Simulation summary

orthorhombic CClN (#59), under 4.5 GPa / PBEsol+D3(BJ) (remark: without LO-TO splitting) / highest zone-center phonon frequency: 2229 cm⁻¹ [experiment: CClN (Pmmn) at ambient pressure: highest zone-centre phonon 2210 cm⁻¹ (polycrystal, 78 K, Raman)]
C10H2F4O2S (P-1), at 1 GPa / r2SCAN+D3(BJ) (remark: without LO-TO splitting) / highest zone-center phonon frequency: 3293 cm⁻¹
O3-NaCoO<sub>2</sub>, uniaxially strained by -1% along [1-100] / PBEsol (remark: without LO-TO splitting) / highest zone-center phonon frequency: 580 cm⁻¹ [experiment: unstrained NaCoO2 (R-3m): highest zone-centre phonon 586 cm⁻¹ (powder, Raman scattering)]
tetragonal K<sub>2</sub>AlH<sub>5</sub> (#123) / vdW-DF-cx (remark: without LO-TO splitting) / highest zone-center phonon frequency: 1464 cm⁻¹
tetragonal Rb<sub>2</sub>NbBr<sub>2</sub>I<sub>4</sub> (#139) / SevenNet-0 (machine-learned potential) (remark: without LO-TO splitting) / highest zone-center phonon frequency: 225 cm⁻¹
monoclinic Fe<sub>3</sub>Co<sub>3</sub>Pt<sub>2</sub>Ni<sub>2</sub> (#6) / EAM (force field) (remark: doubtful: it relaxed to a cell whose proportions differ from the given one's by over 8%; without LO-TO splitting) / highest zone-center phonon frequency: 318 cm⁻¹
orthorhombic LaSeO (#64) / MACE-MPA-0 (machine-learned potential) (remark: without LO-TO splitting) / highest zone-center phonon frequency: 435 cm⁻¹
tetragonal HfMn<sub>2</sub>Ni<sub>9</sub> (#123) / PET-OMat-S (machine-learned potential) (remark: without LO-TO splitting) / highest zone-center phonon frequency: 275 cm⁻¹
rhombohedral Zn<sub>2</sub>Hg<sub>2</sub>STe<sub>3</sub> (#160) / Stillinger-Weber (force field) (remark: without LO-TO splitting) / highest zone-center phonon frequency: 392 cm⁻¹
rhombohedral Zr<sub>7</sub>C<sub>3</sub>N<sub>4</sub> (#166) / PET-MAD-S 1.6 (machine-learned potential) (remark: without LO-TO splitting) / highest zone-center phonon frequency: 590 cm⁻¹
CeNiMg3Al (Cmcm) / MACE-MPA-0 (machine-learned potential) (remark: without LO-TO splitting) / highest zone-center phonon frequency: 304 cm⁻¹
monoclinic As<sub>2</sub>SeSBr<sub>2</sub> (#6) / PET-OMat-S+D3(BJ) (machine-learned potential) (remark: without LO-TO splitting) / highest zone-center phonon frequency: 313 cm⁻¹
HfNbO4 (I-4m2, #119) / SevenNet-0 (machine-learned potential) (remark: without LO-TO splitting) / highest zone-center phonon frequency: 462 cm⁻¹
cubic LiLuNiSi (#216) / MACE-MPA-0 (machine-learned potential) (remark: without LO-TO splitting) / highest zone-center phonon frequency: 460 cm⁻¹
Sr2CdH6 (I4/mmm) / WC (remark: without LO-TO splitting) / highest zone-center phonon frequency: 1291 cm⁻¹
orthorhombic GeSi<sub>6</sub>C<sub>7</sub> (#44) / PET-OMat-S (machine-learned potential) (remark: without LO-TO splitting) / highest zone-center phonon frequency: 890 cm⁻¹
rhombohedral In<sub>4</sub>SbAs<sub>3</sub>Ge<sub>4</sub>S<sub>4</sub> (#160) / PET-OMat-S (machine-learned potential) (remark: without LO-TO splitting) / highest zone-center phonon frequency: 246 cm⁻¹
tetragonal LaIr<sub>2</sub>GaSi (#107) / HSE06 (remark: without LO-TO splitting) / highest zone-center phonon frequency: 380 cm⁻¹
AgAlTiO4 (I-4) / MACE-MPA-0 (machine-learned potential) (remark: without LO-TO splitting) / highest zone-center phonon frequency: 878 cm⁻¹
tetragonal TaW<sub>4</sub>V<sub>4</sub> (#139) / PBEsol (remark: without LO-TO splitting) / highest zone-center phonon frequency: 281 cm⁻¹
monoclinic AuSnAs (#5) / PET-OMat-S (machine-learned potential) (remark: without LO-TO splitting) / highest zone-center phonon frequency: 222 cm⁻¹
monoclinic C<sub>4</sub>H<sub>10</sub>F<sub>4</sub>GeS<sub>2</sub> (#14), under 6 GPa / rVV10 (remark: without LO-TO splitting) / highest zone-center phonon frequency: 3140 cm⁻¹
Sr6IrO (P-31m) / HSE06 (remark: without LO-TO splitting) / highest zone-center phonon frequency: 211 cm⁻¹
orthorhombic Co<sub>2</sub>Ni<sub>12</sub>CuAg (#65) / SevenNet-0 (machine-learned potential) (remark: without LO-TO splitting) / highest zone-center phonon frequency: 275 cm⁻¹